Computed values

At the r2SCAN+rVV10 level, tetragonal platinum(II) sulfide shows a volume of 18 Å³ per atom. As measured, PtS (P42/mmc) has a volume of 18.36 Å³/atom (diffraction).
According to PBE, hexagonal ScCuSb (P6₃mc) has a volume of 19 Å³ per atom.
According to r2SCAN+rVV10, orthorhombic TlPtAuS₂ (Pnma) has a volume of 23 Å³ per atom.
According to HSEsol, monoclinic Sr₂Br₃ (C2/m) has a volume of 39 Å³ per atom.
According to PBE, trigonal bismuth tellurobromide (P3m1) has a volume of 39 Å³ per atom.
At the r²SCAN level, hexagonal ScOs₃B₂ (P6/mmm) shows a volume of 13 Å³ per atom.
According to PBE, orthorhombic Ta₅W₂B₁₂ (Immm) has a volume of 9 Å³ per atom.
At the r2SCAN+rVV10 level, rhombohedral tricobalt tellurate (R3) shows a volume of 11 Å³ per atom. Measurements on Co3TeO6 (C2/c) find a volume of 11.28 Å³/atom (292 K, diffraction).